According to PBE, the (110) Cr1 N2 Ti1 surface (#123) (8.3-Å-thick slab) (remark: doubtful: it includes the strain energy of another functional's geometry) has a surface energy σ of 1.12 J m-2. At the PBE level, a neutral molybdenum-on-aluminum antisite defect in Al1 Mo6 Si1 (#200) (32-atom supercell, elemental reference states) shows an E_form of 2.11 eV. As measured, LiF (Fm-3m) has a band gap of 13.6 eV (NaCl structure). According to GW (G0W0 from PBE), LiF (Fm-3m) has a computed band gap of 13.74 eV. According to WC, the (100) Ge1 Ni2 Si1 surface (#31) (10.2-Å-thick slab) has a work function φ of 4.74 eV. According to PBE, the (11-20) C4 Hf3 Ti1 surface (#166) (6.4-Å-thick slab) has a work function φ of 3.26 eV. According to PBEsol, the (11-20) Ag1 Au1 I2 surface (#160) (9.1-Å-thick slab) (remark: doubtful: the cells may differ in a second way, such as a distortion that only some of them made, so their differences needn't come from the stated change) has a surface energy σ of -0.03 J m-2. According to PBEsol, Al2 As1 P1 (#8) has a mean As–neighbor distance (4 nearest neighbors) of 2.442 Å and a mean P–neighbor distance (4 nearest neighbors) of 2.386 Å. According to PBEsol, the (110) Au1 Co1 Mn2 surface (#123) (4.2-Å-thick slab) (remark: not the ground state; doubtful) has a near-Fermi-level density of states (DOS, window half-width ≈ 0.2 eV) of 0.690 states/eV per atom and a spin polarization near E_F of -25.16 %. In the lab, In2 Li1 Ru1 (Fm-3m) shows a = 6.439 Å (diffraction). At the PBEsol level, In2 Li1 Ru1 (#225) shows a cell parameter a of 6.426 Å, a density ρ of 8.450 g/cm3, an avg. NN distance r_NN of 2.783 Å and a smallest interatomic separation of 2.783 Å. At the r²SCAN level, a neutral missing oxygen atom (site 2 of 2) in Cl1 Cr1 O4 Sr2 (#57) (32-atom host supercell) shows a M_tot per cell of 6 μ_B. According to LDA, the (110) surface of TiCoBi (F-43m) (8.4 Å film) has an ionization potential (IP) of 4.49 eV. According to PBEsol, the (11-20) Ga1 In1 Sb2 surface (#156) (8.9-Å-thick slab) has a surface energy σ of 0.40 J m-2. According to WC, the (010) h-TiAl2 surface (6.1-Å-thick slab) (remark: doubtful: it includes the strain energy of another functional's geometry) has a surface energy σ of 1.73 J m-2. At the MACE-MPA-0+D3(BJ) (machine-learned potential) level, a neutral S-on-Te antisite in WMoS3Te (Imm2) (24-atom cell, from the pure elements) shows an E_form of -1.51 eV. According to PBEsol, a neutral aluminum-on-titanium antisite defect in Al3 Co3 Ta1 Ti1 (#115) (32-atom host supercell) has a near-Fermi-level density of states (DOS, window half-width ≈ 0.4 eV) of 0.979 states/eV per atom. At the PET-OMat-S (machine-learned potential) level, Al1 In2 N6 Sc3 (#8) shows an atomic volume of 11.6 Å³/atom. According to PBEsol, bismuth replacing titanium in N3 Nb2 Ti1 (#11) (1 in every 4 substituted) has a substitution energy E_sub of 7.77 eV. According to PBEsol, the (110) In1 N2 Sc1 surface (#123) (9.1-Å-thick slab) has an ionization potential (IP) of 3.89 eV. According to PET-OMAD-S (machine-learned potential), a neutral missing antimony atom in Al1 As2 Ga2 Sb1 (#44) (30-atom supercell, elemental reference states) has an E_form of 2.08 eV. According to EAM (force field), Al2 Co1 Ni1 (#4) has a K_0 of 176 GPa. At the PBE level, the (10-10) Ga2 In1 O6 Sc1 surface (#164) (11.5-Å-thick slab) shows a CBM depth below vacuum of 4.53 eV. According to PBEsol, a thin (100)-oriented layer of hafnium(IV) oxide (HfO2) (thickness ≈ 9 Å, Sn substituted for the outermost Hf) has an ionization potential (IP) of 5.54 eV. At the PBE level, manganese replacing nickel in Co1 Ge1 Ni1 Si3 (#160) (1 in every 4 substituted) shows a substitution energy E_sub of 0.90 eV. According to PBE, Hf substituting for Ti (site 1 of 2) in Ti3TaSi8 (Cm) (1 in 6) (remark: doubtful: it includes the strain energy of another functional's geometry) has a substitution energy E_sub of 0.12 eV.